Ca3SiO (space group Pnma), at 3 GPa by DFT-HSE06 => volume 20.0 Å^3/atom [experimental value: Ca3SiO (Pnma) at ambient pressure: volume = 20.98 Å³/atom (diffraction)]
rock-salt barium sulphide (space group Fm-3m, No. 225) by MACE-MPA-0 (machine-learned potential) => volume 33.8 Å^3/atom [experimental value: volume = 32.58 Å³/atom (diffraction)]
tetragonal Ir2Al3 (space group I4/mmm, No. 139) by TM => volume 13.8 Å^3/atom
monoclinic Be3SeTe2 (space group Cc, No. 9) by DFT-r2SCAN => volume 20.8 Å^3/atom
hexagonal La3Ru2NiSn3 (space group P-62m, No. 189) by DFT (LDA) => volume 21.2 Å^3/atom
rhombohedral AlB3As4 (space group R3m, No. 160), uniaxially strained by +3% along [1-100] by GFN1-xTB (tight binding) => volume 15.3 Å^3/atom
ZnTe (space group F-43m) by PBEsol+D3(BJ) => volume 26.8 Å^3/atom [experimental value: volume = 28.22 Å³/atom (diffraction)]
tetragonal Al2Mo2AgCu3 (space group P4mm, No. 99) by SG4 => volume 13.8 Å^3/atom
orthorhombic Sn3V3C4Ge2 (space group Pmm2, No. 25) by BEEF-vdW => volume 17.7 Å^3/atom
trigonal RbCaSbBr6 (space group P-31m, No. 162) by DFT-PBEsol => volume 37.1 Å^3/atom
monoclinic Pd8Sn3 (space group C2/m, No. 12), uniaxially strained by +4.5% along [100] by DFT-PBEsol => volume 16.0 Å^3/atom
triclinic C10H22MnN4O16P4 (space group P-1, No. 2), under an applied pressure of 2.5 GPa by r2SCAN+rVV10 => volume 8.4 Å^3/atom [experimental value: C10H22MnN4O16P4 (P-1) at ambient pressure: volume = 9.59 Å³/atom (291 K, diffraction)]
monoclinic NiTaNb2W4 (space group C2/m, No. 12), under biaxial strain of -2% in the (001) plane by DFT-PBEsol => volume 15.4 Å^3/atom
O1-nickel dioxide (space group P-3m1, No. 164), uniaxially strained by +3% along [0001] by r2SCAN+D3(BJ) => volume 10.0 Å^3/atom
WRu3CoSi5 (space group P4mm) by DFT-PBEsol => volume 12.3 Å^3/atom
trigonal ordered Cd0.5Zn0.5Se (space group P3m1, No. 156), under biaxial strain of -2.4% in the (0001) plane by Stillinger-Weber (force field) => volume 24.3 Å^3/atom
triclinic C9H7N5 (space group P-1, No. 2) by rVV10 => volume 9.9 Å^3/atom [experimental value: volume = 10.68 Å³/atom (293 K, diffraction)]
trigonal Ag8Cu (space group P-3m1, No. 164) by EAM (force field) => volume 16.6 Å^3/atom
orthorhombic Mn2Fe4CoNi5 (space group Pmm2, No. 25), uniaxially strained by -0.5% along [010] by MEAM (force field) => volume 11.5 Å^3/atom
trigonal In4GaYN6 (space group P3, No. 143) by DFT-PBEsol => volume 15.0 Å^3/atom
tetragonal SrGa4Ge3 (space group P4/mmm, No. 123) by DFT-PBEsol => volume 21.1 Å^3/atom
monoclinic Ga6N2P3Sb (space group Pm, No. 6) by DFT-r2SCAN => volume 18.0 Å^3/atom
cubic Ni2CoSi (space group F-43m, No. 216) by DFT-HSE06 => volume 10.3 Å^3/atom
TiSnS2Se2 (space group Cm), -0.8% uniaxial strain along [010] by r2SCAN+D3(BJ) => volume 22.9 Å^3/atom